DFT results

| Formula | Space group | System | Functional | Remark | Result | experiment |
|---|---|---|---|---|---|---|
| ZrSSe | P21/m | +1.5% (100) biaxial strain | optPBE-vdW | - | volume 25.8 Å³ per atom | - |
| Zr3In | P63/mmc | - | TPSS | - | electronic density of states near the Fermi level (within about 0.2 eV) 0.939 states/eV per atom | - |
| ferroelectric LN | R3c | +0.5% (0001) biaxial strain | DFT-r2SCAN | - | volume 10.7 Å³ per atom | unstrained LiNbO3 (R3c): volume = 10.63 Å³/atom (293 K, diffraction) |
| Sb2ScAlO6 | R3m | - | SCAN0 | doubtful: it includes the strain energy of another functional's geometry | ΔE_mix vs. R3m SbAlO3 and R3m SbScO3 17.17 meV per atom | - |
| LiHfIrSn | F-43m | - | DFT-r2SCAN | without LO-TO splitting | highest Γ-point phonon frequency 381 cm^-1 | - |
| lead(IV) oxide (PbO2) | Pnnm | at 4.5 GPa | DFT-PBEsol | - | maximum distance from Pb to its first-shell neighbors 2.169 angstrom; volumetric strain -3.998 % | - |
| Sr2PbO4 | I4/mmm | - | MACE-MPA-0 (machine-learned potential) | without LO-TO splitting | highest Γ-point phonon frequency 602 cm^-1 | - |
| LuC8 | P6/mmm | - | DFT-r2SCAN | - | calculated electronic band gap 0.00 eV | - |
| Te2SeSO8 | Cm | +1% (010) biaxial strain | DFT-r2SCAN | - | lattice parameter along the a axis 13.19 angstrom; b lattice parameter 6.659 angstrom; c lattice constant 4.513 angstrom; volumetric mass density 4.364 g/cc; average nearest-neighbor distance ⟨d_NN⟩ 1.716 angstrom; minimum distance from Se to its nearest neighbors 1.696 angstrom | - |
| CuPdAs | P4/nmm | - | DFT-PBEsol | - | ΔH_f -0.15 eV per atom | - |
| Sr2HgO3 | R-3m | - | DFT-r2SCAN | - | volume 19.1 Å³ per atom | - |
| Mg2Zn4Se5Te | P3 | - | PET-MAD-S 1.6 (machine-learned potential) | - | elastic constant C44 18.91 GPa; highest zone-center phonon frequency of the computed cell 287.7 cm^-1; Voigt-Reuss-Hill Poisson ratio ν_VRH 0.313; longitudinal wave velocity of the polycrystalline aggregate 4.236 km s⁻¹; aggregate shear-wave velocity V_S 2.210 km s⁻¹; Θ_D (elastic) 252.1 K | - |
| TaCu | Pmmn | - | DFT-PBEsol | - | frequency of the lowest Γ-point optical mode (negative values denote imaginary frequencies) 112.8 cm^-1; λ 0.387; electronic mean free path at T = 300 K 7.226 nm | - |
| TiPb2O6 | P-31m | - | r²SCANh | - | calculated electronic band gap 2.21 eV | - |
| Hf4Al3 | P6/mmm | - | DFT-r2SCAN | - | lattice parameter along the a axis 5.333 angstrom; c lattice constant 5.409 angstrom; volumetric mass density 9.907 g/cc; average nearest-neighbor distance ⟨d_NN⟩ 2.766 angstrom | a = 5.334, c = 5.429 Å (powder), density = 9.844 g/cm³ (X-ray) |
| CuYGeS4 | I-4 | - | TASK | - | calculated electronic band gap 1.40 eV | - |
| Y3AlHf2N4 | Cm | - | r²SCAN+D3(BJ) | - | volume 15.3 Å³ per atom | - |
| Sc2Co3Ir | R-3m | - | DFT-PBEsol | - | bulk modulus K 196 GPa | - |
| BiCuO4 | Cmmm | -0.5% biaxial strain in the (001) plane | PET-OMat-S (machine-learned potential) | - | frequency of the lowest Γ-point optical mode (negative values denote imaginary frequencies) 55.43 cm^-1 | - |
| ordered In0.2Ga0.8P | I-4m2 | - | DFT-r2SCAN | - | frequency of the lowest Γ-point optical mode (negative values denote imaginary frequencies) 65.86 cm^-1; lattice thermal conductivity at 300 K, averaged over x, y and z 47.37 W/m-K; κ_L (⊥ c, 300 K) 55.53 W/m-K; average κ_L at 300 K (isotopically pure) 49.91 W/m-K | - |
| magnesium scandium selenide (MgSc2Se4) | I-42m | - | DFT (LDA) | without LO-TO splitting | highest Γ-point phonon frequency 305 cm^-1 | - |
| LaNiCu2 | R3m | - | PET-OMat-S (machine-learned potential) | - | G_H 25.84 GPa; Hill-averaged Young's modulus 69.90 GPa; elastic constant C11 137.6 GPa; elastic constant C12 65.23 GPa; elastic constant C13 51.08 GPa; elastic constant C33 108.8 GPa | - |
| Rb2GaH5 | I4mm | - | DFT-PBEsol | doubtful | average electron effective mass 0.80 mₑ | - |
| ordered CuIn0.5Al0.5S2 | I-42m | uniaxially strained by -1.5% along [001] | mBEEF | - | volume 19.7 Å³ per atom | - |
| CsTlCu2Br3Cl | P1 | -1.2% biaxial strain in the (001) plane | PET-MAD-S 1.6+D3(BJ) (machine-learned potential) | - | volume 31.9 Å³ per atom | - |
| TlCuTe | P4/nmm | - | DFT (LDA) | doubtful: it relaxed to a cell whose proportions differ from the given one's by over 8% | calculated electronic band gap 0.00 eV | - |
| HfGe | Cmcm | - | DFT-PBEsol | doubtful | mean Fermi velocity ⟨v_F⟩ 4.376 10⁵ m/s | - |
| NaHg2AlS4 | I-42m | - | DFT-r2SCAN | without LO-TO splitting | highest Γ-point phonon frequency 441 cm^-1 | - |
| ordered Ba0.25Sr0.75O2 | Immm | - | DFT-r2SCAN | - | average electron effective mass 0.61 mₑ | - |
| BaCaTiSnO6 | F-43m | - | rigid-ion Morse (force field) | - | G_H 88.01 GPa; Hill-averaged Young's modulus 223.6 GPa; highest zone-center phonon frequency of the computed cell 863.4 cm^-1; Voigt-Reuss-Hill Poisson ratio ν_VRH 0.270; longitudinal wave velocity of the polycrystalline aggregate 6.999 km s⁻¹; aggregate shear-wave velocity V_S 3.928 km s⁻¹ | - |
| NiCr | Pmma | - | DFT-PBEsol | without LO-TO splitting | highest Γ-point phonon frequency 300 cm^-1 | - |
| LuHAt2 | P63/mmc | - | rVV10 | - | calculated E_g^dir 2.582 eV | - |